fcc Ir (Fm-3m) by HSE06+D3 → G_iso 291 GPa, E_iso 715 GPa, aggregate Poisson's ratio 0.228, elastic stiffness c11 741 GPa, elastic stiffness c12 288 GPa, elastic stiffness c13 288 GPa; vs observed: shear modulus = 217 GPa, Young's modulus = 517 GPa, Poisson's ratio = 0.26 (fcc, 293 K), C11 = 580 GPa (single crystal, 300 K), C12 = 249 GPa (fcc)
Ti2AlC MAX phase (P63/mmc) by HSEsol → G_iso 135 GPa, E_iso 315 GPa, aggregate Poisson's ratio 0.168, elastic stiffness c11 357 GPa, elastic stiffness c12 71.6 GPa, elastic stiffness c13 63.9 GPa; vs observed: shear modulus = 118 GPa (polycrystal, ultrasonic speeds of sound), Young's modulus = 278 GPa (MAX phase, hexagonal), Poisson's ratio = 0.169 (300 K, resonant ultrasound spectroscopy)
hcp Ru (P63/mmc) by MS2 → G_iso 218 GPa, E_iso 542 GPa, aggregate Poisson's ratio 0.243, elastic stiffness c11 634 GPa, elastic stiffness c12 206 GPa, elastic stiffness c13 192 GPa; vs observed: shear modulus = 173 GPa (hcp, 298 K, annealed), Young's modulus = 412 GPa (approximate), Poisson's ratio = 0.25 (hcp, 298 K, annealed), C11 = 563 GPa (hcp, 300 K), C12 = 187.8 GPa (hcp, single crystal, 298 K), C13 = 168 GPa (hcp, 300 K)
RuO2 (Pa-3) by SCAN → G_iso 158 GPa, E_iso 398 GPa, aggregate Poisson's ratio 0.259, elastic stiffness c11 452 GPa, elastic stiffness c12 186 GPa, elastic stiffness c13 186 GPa
rhombohedral Bi2Se3 (R-3m) by SCAN → G_iso 18.6 GPa, E_iso 45.3 GPa, aggregate Poisson's ratio 0.218, elastic stiffness c11 82.2 GPa, elastic stiffness c12 23.1 GPa, elastic stiffness c13 14.0 GPa; vs observed: Bi2Se3 (R-3m): Young's modulus = 58.6 GPa (film, polycrystalline, (00l)-textured, nanoindentation)
awaruite (FeNi3) by AM05 → G_iso 112 GPa, E_iso 288 GPa, aggregate Poisson's ratio 0.287, elastic stiffness c11 318 GPa, elastic stiffness c12 179 GPa, elastic stiffness c13 179 GPa; vs observed: C11 = 246 GPa (298 K), C12 = 148 GPa (298 K)
inverse spinel cobalt ferrite (Imma) by HSE06 → G_iso 75.2 GPa, E_iso 200 GPa, aggregate Poisson's ratio 0.329; vs observed: CoFe2O4 (Fd-3m): Poisson's ratio = 0.307 (polycrystal, 95% dense, ultrasonic longitudinal and transverse speeds)
Pt (Fm-3m) by BLYP → G_iso 30.2 GPa, E_iso 86.3 GPa, aggregate Poisson's ratio 0.428, elastic stiffness c11 237 GPa, elastic stiffness c12 180 GPa, elastic stiffness c13 180 GPa; vs observed: shear modulus = 60.8 GPa (fcc (A1)), Young's modulus = 170 GPa (fcc), Poisson's ratio = 0.377, C11 = 346.7 GPa (cubic, single crystal), C12 = 251 GPa (fcc)
Y3Fe5O12 garnet by HSEsol → G_iso 81.4 GPa, E_iso 212 GPa, aggregate Poisson's ratio 0.300, elastic stiffness c11 287 GPa, elastic stiffness c12 120 GPa, elastic stiffness c13 120 GPa; vs observed: shear modulus = 78.33 GPa (garnet, cubic, 293 K, Hill average of single-crystal constants, ultrasonic pulse), Young's modulus = 200.5 GPa (polycrystal, 295 K), Poisson's ratio = 0.29, C11 = 269 GPa (single crystal), C12 = 110.6 GPa (garnet, 298 K)
BaMgF4 (barium magnesium tetrafluoride) (Cmc21) by BEEF-vdW → G_iso 27.6 GPa, E_iso 70.9 GPa, aggregate Poisson's ratio 0.286, elastic stiffness c11 116 GPa, elastic stiffness c12 29.9 GPa, elastic stiffness c13 57.4 GPa; vs observed: shear modulus = 33.18 GPa (orthorhombic, 293 K, Hill average of measured single-crystal constants, ultrasonic pulse), Poisson's ratio = 0.269 (orthorhombic, 293 K, Hill average of single-crystal constants, ultrasonic pulse)
ceria (CeO2) (Fm-3m) by optB88-vdW → G_iso 73.5 GPa, E_iso 194 GPa, aggregate Poisson's ratio 0.318, elastic stiffness c11 333 GPa, elastic stiffness c12 100 GPa, elastic stiffness c13 100 GPa; vs observed: shear modulus = 82.7 GPa (cubic fluorite, ceramic, ultrasonic shear sound speed and XRD density), Young's modulus = 200 GPa (ceramic, 297 K), Poisson's ratio = 0.3 (fluorite), C11 = 403 GPa (Brillouin scattering), C12 = 105 GPa (Brillouin scattering)
sperrylite (platinum diarsenide) by PBE → G_iso 84.0 GPa, E_iso 209 GPa, aggregate Poisson's ratio 0.244, elastic stiffness c11 291 GPa, elastic stiffness c12 59.0 GPa, elastic stiffness c13 59.0 GPa
CeS (Fm-3m) by SCAN → G_iso 45.9 GPa, E_iso 114 GPa, aggregate Poisson's ratio 0.244, elastic stiffness c11 201 GPa, elastic stiffness c12 10.9 GPa, elastic stiffness c13 10.9 GPa
wurtzite AlN (P63mc) by r2SCAN → G_iso 134 GPa, E_iso 332 GPa, elastic stiffness c11 412 GPa, elastic stiffness c33 387 GPa, elastic stiffness c44 124 GPa, elastic stiffness c66 137 GPa; vs observed: shear modulus = 127 GPa (ceramic), Young's modulus = 300 GPa (ceramic, 95% purity, zero open porosity), C11 = 410 GPa (wurtzite, 300 K), C33 = 395 GPa (hexagonal, single crystal, 298 K), C44 = 118 GPa, C66 = 135 GPa (wurtzite, 300 K, obtained as (C11-C12)/2)
Ti2GeC MAX phase (P63/mmc) by PBE0 → G_iso 121 GPa, E_iso 295 GPa, aggregate Poisson's ratio 0.220, elastic stiffness c11 319 GPa, elastic stiffness c12 90.2 GPa, elastic stiffness c13 108 GPa
MgAl2O4 spinel (Fd-3m) by LDA → G_iso 104 GPa, E_iso 265 GPa, aggregate Poisson's ratio 0.282, elastic stiffness c11 283 GPa, elastic stiffness c12 162 GPa, elastic stiffness c13 162 GPa; vs observed: shear modulus = 104 GPa (spinel, ceramic, hot-pressed, theoretically dense), Young's modulus = 260 GPa (spinel, typical, dense ceramic), Poisson's ratio = 0.26 (spinel, polycrystal), C11 = 290.99 GPa (spinel, single crystal, 298 K, adiabatic, synthetic crystal, Brillouin scattering), C12 = 155.4 GPa (spinel, single crystal, 298 K, adiabatic, synthetic crystal, ultrasonic pulse-echo-overlap)
MgO (magnesium monoxide) by rev-vdW-DF2 → G_iso 125 GPa, E_iso 295 GPa, aggregate Poisson's ratio 0.182, elastic stiffness c11 287 GPa, elastic stiffness c12 88.6 GPa, elastic stiffness c13 88.6 GPa; vs observed: shear modulus = 130.8 GPa (periclase, 298 K), Young's modulus = 310 GPa (NaCl type, polycrystal), Poisson's ratio = 0.18 (cubic), C11 = 286 GPa (single crystal, 298 K, adiabatic), C12 = 95.36 GPa
BaZnF4 (barium zinc fluoride) (Cmc21) by HSE06 → G_iso 25.6 GPa, E_iso 67.4 GPa, aggregate Poisson's ratio 0.315, elastic stiffness c11 131 GPa, elastic stiffness c12 42.7 GPa, elastic stiffness c13 65.8 GPa
Bi12SiO20 (bismuth silicon oxide) (I23) by HSE06 → G_iso 25.0 GPa, E_iso 65.4 GPa, aggregate Poisson's ratio 0.310, elastic stiffness c11 118 GPa, elastic stiffness c12 26.7 GPa, elastic stiffness c13 26.7 GPa; vs observed: shear modulus = 33 GPa, Young's modulus = 84 GPa, Poisson's ratio = 0.28, C11 = 128 GPa (295 K), C12 = 30.2 GPa
TbB4 (terbium tetraboride) (P4/mbm) by vdW-DF2 → G_iso 135 GPa, E_iso 320 GPa, aggregate Poisson's ratio 0.186, elastic stiffness c11 414 GPa, elastic stiffness c12 73.2 GPa, elastic stiffness c13 39.0 GPa
InSb (indium monoantimonide) by MS2 → G_iso 20.7 GPa, E_iso 53.3 GPa, aggregate Poisson's ratio 0.286, elastic stiffness c11 59.9 GPa, elastic stiffness c12 32.4 GPa, elastic stiffness c13 32.4 GPa; vs observed: shear modulus = 22.1 GPa (isotropic average of measured elastic constants), Young's modulus = 61.9 GPa (zincblende, isotropic polycrystal average), Poisson's ratio = 0.298 (isotropic average of measured elastic constants), C11 = 67.2 GPa (zincblende, 298 K), C12 = 36.7 GPa (single crystal, 298 K, adiabatic)
monoclinic diarsenic tritelluride by PBE+D3 → G_iso 25.4 GPa, E_iso 61.0 GPa, aggregate Poisson's ratio 0.204, elastic stiffness c11 59.4 GPa, elastic stiffness c12 8.8 GPa, elastic stiffness c13 13.2 GPa
PbCrO4 (P21/c) by B3LYP → G_iso 14.1 GPa, E_iso 35.7 GPa, aggregate Poisson's ratio 0.266, elastic stiffness c11 78.1 GPa, elastic stiffness c12 4.2 GPa, elastic stiffness c13 16.9 GPa
dolomite calcium magnesium dicarbonate (R-3) by AM05 → G_iso 44.3 GPa, E_iso 114 GPa, aggregate Poisson's ratio 0.287, elastic stiffness c11 193 GPa, elastic stiffness c12 65.0 GPa, elastic stiffness c13 54.9 GPa; vs observed: shear modulus = 45 GPa (dolomite, isotropic polycrystalline average), Young's modulus = 116.6 GPa (dolomite), Poisson's ratio = 0.295 (dolomite), C11 = 204.1 GPa (Brillouin scattering), C12 = 71 GPa (dolomite), C13 = 57.4 GPa (dolomite, 298 K)
Cs2W3O9(TeO3) (P63) by optB88-vdW → G_iso 32.3 GPa, E_iso 81.9 GPa, aggregate Poisson's ratio 0.269, elastic stiffness c11 159 GPa, elastic stiffness c12 61.0 GPa, elastic stiffness c13 31.7 GPa
spodumene (LiAlSi2O6) by optB86b-vdW → G_iso 79.6 GPa, E_iso 201 GPa, aggregate Poisson's ratio 0.260, elastic stiffness c11 216 GPa, elastic stiffness c12 91.7 GPa, elastic stiffness c13 101 GPa; vs observed: shear modulus = 72 GPa (spodumene, single crystal, 298 K, isotropic aggregate value), Poisson's ratio = 0.26 (spodumene, isotropic Voigt-Reuss-Hill average from single-crystal elastic constants); LiAlSi2O6 (keatite type, P41212): Young's modulus = 118 GPa (ceramic)
tetrahedrite Cu12Sb4S13 by BLYP → G_iso 14.3 GPa, E_iso 38.9 GPa, aggregate Poisson's ratio 0.361, elastic stiffness c11 66.5 GPa, elastic stiffness c12 36.6 GPa, elastic stiffness c13 36.6 GPa; vs observed: Young's modulus = 34 GPa (tetrahedrite), Poisson's ratio = 0.34 (tetrahedrite)
ulexite (NaCaB5O6(OH)6·5H2O) by optB88-vdW → G_iso 19.6 GPa, E_iso 50.9 GPa, aggregate Poisson's ratio 0.298, elastic stiffness c11 83.9 GPa, elastic stiffness c12 20.7 GPa, elastic stiffness c13 23.2 GPa
bcc elemental tantalum by rev-vdW-DF2 → G_iso 64.8 GPa, E_iso 176 GPa, aggregate Poisson's ratio 0.356, elastic stiffness c11 276 GPa, elastic stiffness c12 166 GPa, elastic stiffness c13 166 GPa; vs observed: shear modulus = 69.2 GPa (bcc, polycrystal, 298 K), Young's modulus = 186 GPa (body-centered cubic, 298 K), Poisson's ratio = 0.35 (annealed), C11 = 261 GPa (bcc, single crystal, 300 K, adiabatic), C12 = 157 GPa (bcc)
orthorhombic perovskite NaOsO3 by rev-vdW-DF2 → G_iso 91.3 GPa, E_iso 230 GPa, aggregate Poisson's ratio 0.259, elastic stiffness c11 282 GPa, elastic stiffness c12 72.3 GPa, elastic stiffness c13 146 GPa
PbBi2S4 (Pnma) by B3LYP (remark: it relaxed far from the starting structure) → G_iso 11.4 GPa, E_iso 29.4 GPa, aggregate Poisson's ratio 0.291, elastic stiffness c11 27.3 GPa, elastic stiffness c12 10.8 GPa, elastic stiffness c13 3.6 GPa
TiBe12 (titanium dodecaberyllide) (I4/mmm) by SCAN → G_iso 137 GPa, E_iso 302 GPa, aggregate Poisson's ratio 0.103, elastic stiffness c11 357 GPa, elastic stiffness c12 -1.8 GPa, elastic stiffness c13 35.7 GPa; vs observed: shear modulus = 128 GPa (D2b), Young's modulus = 282 GPa (D2b), Poisson's ratio = 0.099 (D2b)